Simulation summary

compound & symmetry & system & method & remark & result & measured \\
\hline
SrCd$_3$B$_8$O$_{16}$ & P6$_3$ & - & r2SCAN & - & ΔH$_f$ -2.42 eV per atom & - \\
magnesium orthotellurate (Mg$_3$TeO$_6$) & R$\bar{3}$ & - & r2SCAN & - & volumetric mass density 4.47 g/cm^3; formation energy ΔE$_{cp}$ relative to the most competing phases -49 meV/atom; cohesive energy E$_c$ 4.78 eV per atom & density = 4.45 g/cm³ (single crystal, X-ray density, X-ray diffraction) \\
Al3GeP2 & I-4m2 & (101) surface & PBEsol & perhaps lowered by a distortion & surface energy σ 0.84 J/m^2 & - \\
Nb2Sn2C & R-3m & - & r²SCAN+rVV10 & - & net magnetic moment μ 0.00 μB/atom & - \\
Sr$_2$FeScO$_5$ & P2$_1$/c & - & r²SCAN+U & - & computed E$_g$^dir 3.20 eV & - \\
Ba$_2$SrAs$_2$ & P2$_1$/c & - & r2SCAN & - & electronic dielectric permittivity ε$_{el}$ (r2SCAN meta-GGA) 6.75 & - \\
beryllium silicon nitride (BeSiN$_2$) & Pna2$_1$ & - & HSE06 & - & computed bandgap energy 6.66 eV & - \\
LaOCl & R-3m & - & r2SCAN & - & ΔH$_f$ -3.40 eV per atom & LaOCl (P4/nmm): formation enthalpy = -243.8 kcal/mol (298 K) \\
Hf$_4$SbN$_4$Te & P2/m & (111) face & r2SCAN & - & surface energy σ 0.95 J/m^2 & - \\
NaBa$_{31}$Ti$_7$PN$_{32}$ & P1 & - & r²SCANh & - & ΔH$_f$ -0.99 eV per atom & - \\
rutile hafnium oxide & - & - & HSE06 & - & volume 12.6 Å³/atom & HfO2 (P21/c): volume = 11.53 Å³/atom (diffraction) \\
Zr$_2$Ta$_2$C$_3$As & P6$_3$/mmc & - & PBEsol & - & ΔH$_f$ -0.81 eV per atom & - \\
kesterite copper zinc silicon sulfide & - & - & HSE06 & - & computed E$_g$^dir 2.99 eV & Cu2ZnSiS4 (wurtz-stannite, Pmn21): smallest direct gap = 3.48 eV (single crystal, E parallel to c, extrapolated to 0 K, piezoreflectance) \\
MgCd2As6O18 & R-3m & (11-23) surface & r²SCAN+rVV10 & - & surface energy σ 1.12 J/m^2 & - \\
Sc$_3$Co$_{11}$B$_4$ & P6/mmm & - & r2SCAN & - & bulk modulus K 196 GPa & - \\
barium yttrium oxide (BaY$_2$O$_4$) & Pmmn & - & r²SCAN+rVV10 & - & G-modulus 40 GPa; Young's modulus E 105 GPa & BaY2O4 (orthorhombic, Pnma): Young's modulus = 108 GPa \\
In$_2$Se$_5$ & C2 & - & r²SCAN+rVV10 & - & computed E$_g$^dir 1.54 eV & - \\
Sc$_6$Ta$_3$C$_8$Br & P$\bar{3}$m1 & - & r2SCAN & - & bulk modulus K 165 GPa & - \\
TaGaSi & Fdd2 & (110) face & r2SCAN & - & WF 4.48 eV & - \\
nickel aluminate (NiAl$_2$O$_4$) & Imma & (103) face & r2SCAN & - & surface energy σ 1.95 J/m^2 & - \\
Na$_2$Ba$_3$Sr$_3$Ca$_2$B$_6$N$_{12}$ & R$\bar{3}$m & (01$\bar{1}$2) face & r2SCAN & may be polar & surface energy σ 1.48 J/m^2 & - \\
Y$_2$CoCuSn$_2$ & P2$_1$/m & - & r2SCAN & - & largest atomic magnetic moment 1.59 Bohr magnetons; μ_0M_s 0.00 T; unsigned degree of spin polarisation at E$_F$ 0.00 %; energy gain of the FM state over the most stable alternative spin configuration -4 meV per magnetic atom & - \\
Hf$_2$Sn$_3$O$_{10}$ & Pmn2$_1$ & - & HSE06 & - & net magnetic moment μ 0.00 μB/atom & - \\
Cu3PSe4 & I-42m & (102) surface & r2SCAN & - & WF 5.46 eV & - \\
TlHo2(AsO4)3 & Fddd & - & r²SCAN+rVV10 & - & electron DOS mass 0.52 m_e; hole DOS mass 5.20 m_e; minimum energy separation to the next conduction band for states near the CBM 0.27 eV; smallest principal value of the conduction-band effective mass tensor 0.48 m_e; heaviest principal electron mass 0.63 m_e; magnitude of the exchange splitting of the conduction band edge 0.00 eV & - \\
Cd27Te23Se4 & F-43m & - & r²SCAN+rVV10 & - & volumetric mass density 5.76 g/cm^3; cohesive energy E$_c$ 2.43 eV per atom & - \\
CdGaAlSe$_4$ & I$\bar{4}$ & (100) face & r²SCAN+rVV10 & - & ionization energy 6.17 eV & - \\
HfTaC & Pnma & - & r2SCAN & - & G-modulus 133 GPa; Young's modulus E 330 GPa & - \\
Sc$_2$CCl$_2$ & R$\bar{3}$m & - & rev-vdW-DF2 & - & net magnetic moment μ 0.00 μB/atom & - \\
NaCa$_5$GeAsO$_2$ & Pmma & - & HSE06 & - & computed bandgap energy 0.69 eV & - \\
Bi$_2$Ge$_3$O$_9$ & P6$_3$/m & - & r²SCAN+rVV10 & - & volumetric mass density 6.31 g/cm^3; formation energy ΔE$_{cp}$ relative to the most competing phases 36 meV/atom; cohesive energy E$_c$ 4.76 eV per atom & - \\
TcBe₈Hg₃₀MgSe₄₀ & P1 & - & r²SCAN+rVV10 & the magnetic order is undecided & net magnetic moment μ 0.00 μB/atom & - \\